Calculated properties

## Al1 Ga1 In2 O6 [R3]
SevenNet-0 (machine-learned potential) results
elastic constant C44: 57.48 GPa
VRH Poisson's ratio: 0.310
longitudinal wave velocity of the polycrystalline aggregate: 6.236 km s⁻¹
polycrystalline shear wave velocity: 3.271 km s⁻¹
Debye characteristic temperature from elastic data: 488.9 K

## InTe [P63/mmc], -3.6% biaxial strain in the (0001) plane, other dimensions held
PBE+D3 results
remark: without LO-TO splitting
highest optical phonon frequency at Γ: 217 cm^-1

## Co1 Ir2 Ru3 [P3̄m1], [0001] axis strained uniaxially by +1.5%
DFT-PBEsol results
cell parameter a: 2.654 Å
c-axis length: 13.09 Å
crystallographic density Dx: 15.52 g/cc
nearest-neighbor distance averaged over all atoms: 2.619 Å
distance from cobalt to the closest atom in its first coordination shell: 2.585 Å
longest center-to-vertex distance in the Co coordination polyhedron: 2.654 Å

## Au1 Nb3 [Pm3̄n]
DFT-PBEsol results
cell volume per atom: 17.3 Å^3/atom
experiment: volume = 17.66 Å³/atom (diffraction)